Computed values

Task: estimate the SevenNet-0 (machine-learned potential) result for Ta2AlC MAX phase (remark: without LO-TO splitting).
Answer: maximum zone-center phonon frequency (no LO-TO splitting) 599 1/cm

Q: What does r2SCAN give for trigonal Ga2AlN3 in P31m, #157?
A: The atomic volume is 11.0 Å^3/atom.

Q: What does PET-OMAD-S (machine-learned potential) give for ZrVGe in P4/nmm?
A: The atomic volume is 16.4 Å^3/atom.

Task: estimate the rev-vdW-DF2 result for NiBi2 in C2/m (+2.4% uniaxial strain along [001]) (remark: without LO-TO splitting).
Answer: maximum zone-center phonon frequency (no LO-TO splitting) 209 1/cm

Task: estimate the HSE06 result for tetragonal TiHfCN in I-4m2, #119.
Answer: atomic volume 11.0 Å^3/atom

Q: What does r2SCAN give for monoclinic BaCa3Zn4Ge4 in C2/m, #12 (ε_[001] = -2.4%, uniaxial)?
A: The lowest optical phonon frequency at Γ (imaginary shown as negative) is 58.63 1/cm.

Task: estimate the WC result for orthorhombic ordered Mg0.8Zn0.2O in Immm, #71.
Answer: compression modulus 151 GPa

Task: estimate the PBEsol result for cubic In4PN3 in P-43m, #215.
Answer: highest Γ-point phonon frequency of the simulation cell 488.1 1/cm and excess enthalpy over a mechanical mixture of F-43m InP and F-43m InN 122.9 meV per atom

Task: estimate the HSE06 result for trigonal CeZrPd2Sb2 in P-3m1, #164 (remark: not the ground state).
Answer: calculated VBM–CBM gap 0.00 eV

Q: What does MACE-MPA-0 (machine-learned potential) give for tetragonal Sr2Cr3As2O2 in I-4m2, #119?
A: The lowest optical phonon frequency at Γ (imaginary shown as negative) is -80.99 1/cm.

Task: estimate the SevenNet-l3i5+D3(BJ) (machine-learned potential) result for hexagonal BiCuO2 in P63/mmc, #194.
Answer: atomic volume 17.2 Å^3/atom

Task: estimate the PBEsol result for hexagonal FeIn2Si in P63/mmc, #194.
Answer: compression modulus 71 GPa

Task: estimate the r2SCAN+D3(BJ) result for tetragonal potassium azide (ε_[100] = -3%, uniaxial).
Answer: atomic volume 15.7 Å^3/atom
Measurements on unstrained KN3 (I4/mcm) find a volume of 16.62 Å³/atom (diffraction).

Task: estimate the HSE06 result for orthorhombic ScMoN3 in Pmc21, #26.
Answer: lowest optical phonon frequency at Γ (imaginary shown as negative) 102.0 1/cm

Task: estimate the HSE06 result for YZnNiPb2 in I-4m2.
Answer: lowest optical phonon frequency at Γ (imaginary shown as negative) -58.46 1/cm

Task: estimate the LDA result for monoclinic ScSbSe3 in P21/m, #11 (remark: doubtful: it relaxed to a cell whose proportions differ from the given one's by over 8%).
Answer: electron band mass 0.58 m_e

Q: What does vdW-DF2 give for tetragonal Ba4Ga4AlSi3 in I-42m, #121?
A: The calculated VBM–CBM gap is 0.00 eV.

Q: What does r2SCAN give for tetragonal Ag2LuGaSe4 in I-4, #82?
A: The calculated VBM–CBM gap is 1.63 eV.

Task: estimate the r2SCAN+D3(BJ) result for triclinic diphosphorus trisulfide in P-1, #2.
Answer: atomic volume 23.0 Å^3/atom

Q: What does r2SCAN+D3(BJ)-ATM+SOC give for orthorhombic MgZn2SeTe2 in Imm2, #44 (+4.5% [100]/[010] shear strain)?
A: The strain-induced change in total energy is 2.289 meV per atom and the shear component of the stress tensor is 0.590 GPa.

Task: estimate the HSEsol result for trigonal TiSn2SSe5 in P3m1, #156.
Answer: calculated lowest direct bandgap 0.881 eV

Task: estimate the LDA result for triclinic Ba2Sr2Ti2Se7S in P1, #1 (remark: doubtful: it includes the strain energy of another functional's geometry).
Answer: formation energy -1.79 eV atom⁻¹

Task: estimate the PET-MAD-S 1.6 (machine-learned potential) result for hexagonal Ti6RuAlC4 in P-6m2, #187.
Answer: elastic tensor component C44 71.73 GPa, Hill-averaged Poisson ratio 0.272, polycrystalline P-wave velocity 7.759 km s⁻¹, transverse sound velocity vt of the polycrystalline aggregate 4.346 km s⁻¹ and Debye temperature derived from elastic moduli 623.9 K

Q: What does PBEsol+D3(BJ) give for MgZnO2 in P-6m2 (at 4 GPa)?
A: The atomic volume is 10.7 Å^3/atom.